Simulation summary

## ordered Mg0.25Zn0.75O (Cm), [001] axis strained uniaxially by -1%
PBE results
effective mass of electrons: 0.21 mₑ

## Fe6SnGe2Si3 (P3m1)
revPBE results
magnetic moment: 0.55 Bohr magnetons per atom

## Au2Cu2InAg (I4mm)
MACE-MPA-0 (machine-learned potential) results
remark: without LO-TO splitting
highest phonon wavenumber at q = 0 (without LO–TO splitting): 172 cm⁻¹

## Hf3N2 (R3m)
PBEsol results
mean atomic volume: 13.6 Å³/atom

## Pb3SnTe4 (P4/mmm), biaxial ε_∥ = -1.2%, (001) plane
AM05 results
mean atomic volume: 32.8 Å³/atom

## CdHg5S3Te3 (P3m1)
PET-OMAD-S (machine-learned potential) results
E_f: -0.16 eV/atom

## Mg2GeSnO6 (Cc)
PBE results
mean atomic volume: 13.2 Å³/atom

## NaBr (P6_3/mmc), from an initial WZ structure
PET-MAD-S 1.6 (machine-learned potential) results
bulk modulus B_0: 17 GPa
measured: NaBr (Fm-3m): bulk modulus = 20.6 GPa

## ordered Ge0.5Si0.5OS (C2), +1.5% [010]/[100] shear strain
PBEsol results
ΔE vs. the undeformed cell: 0.430 meV/atom
shear component of the stress tensor: 0.495 GPa

## Li16Ta2P8O (R-3)
WC results
directional harmonic mean hole mass ⟨1/m_h*⟩⁻¹: 1.128 mₑ

## Cs2Se5 (P212121)
PBE results
a-axis length: 7.165 Å
unit cell dimension b: 7.427 Å
unit cell dimension c: 21.13 Å
density ρ: 3.903 g/cm³
avg. NN distance r_NN: 2.744 Å

## zinc-blende HgTe, [110] axis strained uniaxially by +1.6%
TASK results
remark: doubtful: so small a gap may close between the k-points
computed band gap: 0.02 eV
measured: unstrained HgTe (F-43m): band gap = 0 eV (a semimetal, at an unstated temperature)

## PtCu3Sn4 (P2/m), biaxial ε_∥ = +2%, (010) plane
vdW-DF-cx results
density of states N(E) averaged over approximately E_F ± 0.2 eV: 0.367 states/eV per atom

## CoNiGe2 (Pmc21), +2% biaxial strain in the (100) plane
PBE results
a-axis length: 3.317 Å
unit cell dimension b: 6.062 Å
unit cell dimension c: 5.405 Å
density ρ: 8.033 g/cm³
avg. NN distance r_NN: 2.350 Å
minimum distance from Ni to its nearest neighbors: 2.360 Å

## Ni3PdGe4 (Pm), +3% [001]/[010] shear strain
PBE results
computed band gap: 0.00 eV

## ordered Zr0.25Ti0.75N (R-3m), biaxial ε_∥ = -0.8%, (0001) plane
PBEsol results
mean atomic volume: 9.8 Å³/atom

## PbBiSbTe4 (I-4m2), pressure: 3 GPa
r2SCAN results
a-axis length: 6.174 Å
unit cell dimension c: 12.34 Å
density ρ: 7.400 g/cm³
avg. NN distance r_NN: 3.070 Å
minimum distance from Te to its nearest neighbors: 3.048 Å
first-shell Te bond distance (max.): 3.123 Å

## Sr2SnS4 (Ama2), biaxial ε_∥ = +2.4%, (010) plane
mBJ results
directional harmonic mean hole mass ⟨1/m_h*⟩⁻¹: 1.125 mₑ

## Fe4Co3 (R3)
MEAM (force field) results
mean atomic volume: 11.5 Å³/atom

## La2ScAlO6 (I4/m), -0.8% biaxial strain in the (001) plane
PBEsol results
effective mass of electrons: 0.66 mₑ

## YPt2Ga2 (I4/mmm), biaxial ε_∥ = -3%, (110) plane
PBE results
density of states N(E) averaged over approximately E_F ± 0.2 eV: 0.483 states/eV per atom
mean in-plane stress σ_∥ (positive = tensile): -2.200 GPa

## vacancy-ordered double perovskite Cs2PtBr6 (Fm-3m)
PBEsol results
density ρ: 5.220 g/cm³
avg. NN distance r_NN: 2.761 Å
a-axis length: 10.62 Å
average distance from the Br site to its first coordination shell: 2.476 Å
measured: a = 10.67 Å (powder)

## antifluorite Ag2Te
LDA results
density ρ: 8.281 g/cm³
avg. NN distance r_NN: 2.817 Å
a-axis length: 6.506 Å
mean Ag-site bond distance (CN = 4): 2.817 Å
measured: density = 8 g/cm³ (β, cubic, X-ray), a = 6.57 Å (α, fcc, high-temperature phase, 423-1075 K)

## ZrTi2N3 (P-3m1), pressure: 7.5 GPa
PET-OMat-S (machine-learned potential) results
mean atomic volume: 10.2 Å³/atom